orthorhombic perovskite CeBaO3 [Pnma, #62] was studied in DFT (r2SCAN), where its volume equals 17.1 Å³ per atom. Experimentally, CeBaO3 (Pnma) has a volume of 17.02 Å³/atom (298 K, diffraction).
KCaBiF6 [P-6] was studied in DFT (r2SCAN), where its volume equals 13.8 Å³ per atom.
MoNbBr6Cl4 [P1, #1] was studied in r2SCAN+U+rVV10, where its volume equals 28.5 Å³ per atom.
Al3Tb [R-3m, #166] was studied in DFT (r2SCAN), where its volume equals 19.4 Å³ per atom.